{"compound": "Cu16Cd7CoSn8Te16S16", "space_group": "Fmm2", "method": "r2SCAN+rVV10", "mean atomic volume [Å^3/atom]": 24.8}
{"compound": "La2ReO5", "space_group": "I4/m", "system": "neutral La vacancy", "method": "r2SCAN", "change in total supercell magnetisation on introducing a vacancy [Bohr magnetons]": 1}
{"compound": "beta-ferric molybdate", "method": "r2SCAN+U", "mean atomic volume [Å^3/atom]": 16.6}
{"compound": "ZrSc3O6 (10-3)", "space_group": "P2_1/m", "method": "r2SCAN+rVV10", "specific surface energy [J m-2]": 1.68}
{"compound": "Al5NiY (112)", "space_group": "P4/mmm", "system": "without spin polarization", "method": "r2SCAN", "specific surface energy [J m-2]": 1.31}
{"compound": "SnCdCu2SeS3 (221)", "space_group": "Cm", "method": "r2SCAN+rVV10", "E_vac − E_VBM (semilocal DFT) [eV]": 5.40, "electron affinity Eea calculated with a semilocal XC functional [eV]": 5.04}
{"compound": "NbRaO2N (201)", "space_group": "P4/mmm", "method": "r2SCAN+rVV10", "remark": "about 0.8 eV more on a face of like energy", "electron affinity Eea calculated with a semilocal XC functional [eV]": 3.71, "E_vac − E_VBM (semilocal DFT) [eV]": 3.96}
{"compound": "beta-MgMoO4", "space_group": "C2/m", "method": "HSE06", "position of the strongest Raman peak above 50 cm⁻¹ (HSE06) [cm⁻¹]": 1004, "dS/dΩ of the strongest Raman line with ω > 50 cm⁻¹ (HSE06) [10⁻⁹ per cm and steradian]": 66.3, "sum of HSE06 scattering efficiencies of all Raman peaks above 50 cm⁻¹ excluding longitudinal optical phonons [10⁻⁹ per cm and steradian]": 405.1, "strongest-peak-to-total Raman area ratio A_peak/A_total (HSE06) [%]": 16, "frequency of the highest optical mode at Γ calculated with the HSE06 hybrid functional, neglecting LO–TO splitting [cm⁻¹]": 1018}
{"compound": "Cu2O", "space_group": "Pn-3m", "system": "N on O's site", "method": "the study of a defect (r2SCAN, against HSE06's band edges)", "defect formation energy at mid-gap under the most favorable growth conditions [eV]": 2.20}
{"compound": "silica (SiO2)", "space_group": "Ibam", "system": "antimony atom occupying a silicon lattice site", "method": "the study of a defect (r2SCAN, against HSE06's band edges)", "defect formation energy at mid-gap under the most favorable growth conditions [eV]": 2.41}
{"compound": "Ga2Cu3Ba (110)", "space_group": "Cmcm", "method": "r2SCAN", "non-dissociative NH3 adsorption energy with the r2SCAN functional [eV]": -0.67}
{"compound": "Hf3SrN4 (0001)", "space_group": "P6_3/mmc", "method": "r2SCAN", "workfunction [eV]": 3.25}
{"compound": "Ba4SbCl5 (001)", "space_group": "Pmn2_1", "method": "r2SCAN", "specific surface energy [J m-2]": 0.34}
{"compound": "In3Mg3Er2", "space_group": "Pmmm", "method": "r2SCAN+rVV10", "shear elastic modulus [GPa]": 39, "Young's modulus E [GPa]": 96}
{"compound": "zinc-blende gallium arsenide", "space_group": "F-43m", "method": "G0W0 from r2SCAN", "one-shot GW band gap [eV]": 1.47, "experimental value": "band gap = 1.42 eV (300 K)"}
{"compound": "TaCd24Hg7Te32", "space_group": "P-42m", "method": "r2SCAN+rVV10", "remark": "the magnetic order is undecided", "maximum local magnetic moment [Bohr magnetons]": 1.21, "magnetic polarization J [T]": 0.01, "abs((N_↑ − N_↓)/(N_↑ + N_↓)) at EF [%]": 38, "energetic preference for ferromagnetism over the lowest-lying alternative ordering [meV per magnetic atom]": 2}
{"compound": "schafarzikite-type zinc antimonite", "method": "a hybrid's calculation of manganese's light (HSE06 ΔSCF on r2SCAN+U's structure, scaled to measurement)", "Mn²⁺ photoluminescence (PL) energy [eV]": 1.589}
{"compound": "In2VTe4", "space_group": "P-3m1", "method": "r2SCAN+rVV10", "mean atomic volume [Å^3/atom]": 33.1}
{"compound": "CdGe2Te3", "space_group": "Immm", "method": "r2SCAN+rVV10", "net magnetic moment μ [μB/atom]": 0.00}
{"compound": "Nd2GaTe", "space_group": "R-3m", "system": "(02-21) surface", "method": "r2SCAN", "remark": "perhaps lowered by a distortion", "specific surface energy [J m-2]": 0.92}
{"compound": "ordered MgTe0.75Se0.25", "space_group": "I-42m", "method": "r2SCAN+rVV10", "Eb (hydrogenic donor) [meV]": 70.7, "effective donor Bohr radius aD [angstrom]": 14.3, "static dielectric constant for point-charge screening": 7.1}
{"compound": "Fe5Pd7", "space_group": "P4/mmm", "system": "(111) surface", "method": "PBEsol", "specific surface energy [J m-2]": 2.16}
{"compound": "Bi2GeO5", "space_group": "Cmc2_1", "method": "r2SCAN+rVV10", "electron DOS mass [m_0]": 0.53, "hole density-of-states effective mass [m_0]": 3.33, "minimum CB to CB+1 separation ΔE_min around the CBM [eV]": 1.20, "smallest principal value of the conduction-band effective mass tensor [m_0]": 0.39, "electron effective mass in the heaviest direction [m_0]": 1.02, "magnitude of the exchange splitting of the conduction band edge [eV]": 0.00}
{"compound": "SnZnCu2Se2S2", "space_group": "Fmm2", "system": "cobalt interstitial", "method": "the study of a defect (r2SCAN, against HSE06's band edges)", "defect formation energy at mid-gap under the most favorable growth conditions [eV]": 1.85, "interstitial formation energy at mid-gap (elemental reference) [eV]": 1.60}
{"compound": "Zr26Hf27LaN54", "space_group": "P-1", "method": "r2SCAN", "net magnetic moment μ [μB/atom]": 0.00}
{"compound": "Sr2VCl6", "space_group": "P321", "method": "r2SCAN", "mean atomic volume [Å^3/atom]": 28.8}
{"compound": "VFeLaCaO6", "space_group": "Pc", "method": "r2SCAN", "K0 [GPa]": 175}
{"compound": "Ca2MgP2", "space_group": "Cmc21", "method": "r2SCAN", "mass density [g/cm^3]": 2.35, "energy relative to the most stable decomposition products [meV atom⁻¹]": -9, "cohesive energy Ec [eV per atom]": 3.78}
{"compound": "Al3AgAs2Te2 (10-1)", "space_group": "C2", "method": "RPBE", "adsorption energy of atomic hydrogen at the GGA-RPBE level [eV]": 0.47}
{"compound": "ZnNiY2 (103)", "space_group": "P2_1/m", "method": "the study of adsorption in HSE06 (starting from r2SCAN's structures)", "energy of adsorption of CH3 from the Heyd–Scuseria–Ernzerhof (HSE06) functional [eV]": -0.03}
{"compound": "InAsTe3", "space_group": "Cmc21", "method": "HSE06", "theoretical minimum vertical gap between the valence and conduction bands [eV]": 0.88}
{"compound": "Zn2MgTe3", "space_group": "Imm2", "method": "derived from HSE06, and from the study of doping limits (r2SCAN, against HSE06's band edges)", "energy span from the hole-doping limit to the electron-doping limit [eV]": 2.36}